{"compound": "PdPtFe6", "space_group": "P4/mmm", "system": "neutral Fe vacancy defect (site 2 of 2), 32-atom supercell", "method": "PBEsol", "electronic DOS in a window of about ±0.4 eV centered on the Fermi energy [states/eV per atom]": 1.118, "spin polarization ratio near the Fermi energy [%]": -42.31, "total spin magnetic moment of the cell [Bohr magnetons]": 64.09, "maximum site-projected spin moment [Bohr magnetons]": 2.730}
{"compound": "WSnTe4", "space_group": "P-6m2", "system": "Sb-on-Te substitution (next to 3 W), 6.25% Sb substitution", "method": "rev-vdW-DF2", "a-axis lattice constant [Å]": 3.595, "c [Å]": 14.92, "average distance from the impurity site to the 3 nearest atoms [Å]": 2.763, "atomic volume change ΔΩ/Ω0 [%]": -0.970}
{"compound": "Sn8Se5S3", "space_group": "Cm", "method": "r²SCAN", "remark": "doubtful: it includes the strain energy of another functional's geometry", "SnS–SnSe mixing energy (Pnma endmembers as reference) [meV per atom]": 3.992}
{"compound": "MnCs2Te2", "space_group": "C2/c", "system": "neutral H interstitial, 30-atom simulation cell, with respect to the elemental phases", "method": "PET-OMat-S (machine-learned potential)", "formation energy E_f [eV]": 0.73}
{"compound": "In2TeSe", "space_group": "P6_3mc", "system": "sheet, 1L", "method": "rev-vdW-DF2", "calculated bandgap energy [eV]": 1.05}
{"compound": "monoclinic AlGaO3", "space_group": "C2/m", "system": "neutral O vacancy defect (next to 1 Al and 3 Ga), 30-atom simulation cell, with respect to the elemental phases", "method": "optB88-vdW", "remark": "doubtful: it includes the strain energy of another functional's geometry", "formation energy E_f [eV]": 6.22}
{"compound": "kesterite-type ZnCu2SiSe4", "method": "r²SCAN", "a-axis lattice constant [Å]": 5.562, "c [Å]": 10.93}
{"compound": "MoPt2-type Ni2V", "system": "(100) facet, 5.0 Å thick film", "method": "r²SCAN", "electronic DOS in a window of about ±0.2 eV centered on the Fermi energy [states/eV per atom]": 1.309}
{"compound": "PbGe3", "space_group": "P-4m2", "system": "Sb substituting for Pb, 1 in 8", "method": "PBEsol", "substitution energy E_sub [eV]": -0.17}
{"compound": "AlIn2Sb2As", "space_group": "P3m1", "system": "neutral In-on-Sb antisite defect (next to 3 Al and 1 In), 24-atom simulation cell, with respect to the elemental phases", "method": "LDA", "remark": "doubtful: it includes the strain energy of another functional's geometry", "formation energy E_f [eV]": 1.71}
{"compound": "tetragonal LaOCl", "space_group": "P4/nmm", "method": "HSE06+D3(BJ)-ATM", "calculated smallest direct gap [eV]": 5.702}
{"compound": "CdAu2NaGe2", "space_group": "Imm2", "method": "PBE", "remark": "without LO-TO splitting", "top zone-centre optical mode [cm⁻¹]": 199}
{"compound": "CrSiTe3", "space_group": "R-3", "system": "sheet, 2-layer-thick film", "method": "PBE+D3(BJ)", "mean nearest-neighbour (NN) spacing [Å]": 2.522, "out-of-plane distance between the outermost atoms [Å]": 10.14, "mean interlayer distance [Å]": 6.693}
{"compound": "Al2Li3", "system": "(10-11) film, around 11 Å thick, {411} surface in the parent cubic setting, substitutional Cd on the outermost Li sites", "method": "PBEsol", "mean nearest-neighbour (NN) spacing [Å]": 2.712, "out-of-plane distance between the outermost atoms [Å]": 10.51, "separation between a replacement atom and the closest atom in the rest of the thin film [Å]": 2.667}
{"compound": "AlScYN3", "space_group": "P3m1", "system": "(11-20) facet, 7.9 Å thick film", "method": "LDA", "ionization energy [eV]": 3.43}
{"compound": "La3NbO7", "space_group": "Cmcm", "system": "neutral Nb vacancy, 44-atom cell", "method": "PBE", "total spin magnetic moment of the cell [Bohr magnetons]": 4.997, "maximum site-projected spin moment [Bohr magnetons]": 0.560}
{"compound": "Pt2SrBaSb6", "space_group": "Amm2", "system": "(110) facet, 5.3 Å thick film", "method": "PBE", "ionization energy [eV]": 3.56}
{"compound": "rock-salt RbCl", "space_group": "Fm-3m", "system": "(001) facet, 6.5 Å thick film", "method": "vdW-DF-cx", "remark": "doubtful: it includes the strain energy of another functional's geometry", "γ_surf [J m-2]": 0.21}
{"compound": "Fe2MoB4", "space_group": "Immm", "experiment": "a = 2.987, b = 3.097, c = 12.75 Å (single crystal, 293 K, single-crystal X-ray diffraction, on the paper's own axes)", "method": "PBEsol", "a-axis lattice constant [Å]": 2.959, "lattice parameter b [Å]": 3.060, "c [Å]": 12.49, "density [g/cm³]": 7.370, "mean nearest-neighbour (NN) spacing [Å]": 1.929, "closest atom–atom distance [Å]": 1.777}
{"compound": "Ni3CoSi8", "space_group": "Pm-3m", "system": "neutral Ni vacancy defect, 24-atom simulation cell, with respect to the elemental phases", "method": "SCAN", "remark": "doubtful: it includes the strain energy of another functional's geometry", "formation energy E_f [eV]": 2.99}
{"compound": "VO2", "space_group": "Pnma", "system": "(010) facet, 5.7 Å thick film", "method": "PBE+U", "magnetic moment [μ_B/atom]": 0.33}
{"compound": "Nb2S3Se", "space_group": "P-6m2", "system": "neutral S vacancy (site 2 of 3), 36-atom cell, from the pure elements", "method": "optB88-vdW", "remark": "doubtful: it includes the strain energy of another functional's geometry", "formation energy E_f [eV]": 2.69}
{"compound": "hexagonal AlPdY", "experiment": "a = 7.22, c = 3.943 Å (300 K, X-ray powder diffraction)", "method": "PBE", "a-axis lattice constant [Å]": 7.171, "c [Å]": 4.061, "density [g/cm³]": 6.123, "mean nearest-neighbour (NN) spacing [Å]": 2.787, "mean bond length at the Pd site for 9-fold coordination [Å]": 2.858}
{"compound": "NaI", "space_group": "Fm-3m", "system": "(110) facet, 9.0 Å thick film", "method": "PBE+D3(BJ)", "remark": "doubtful: it includes the strain energy of another functional's geometry", "γ_surf [J m-2]": 0.33}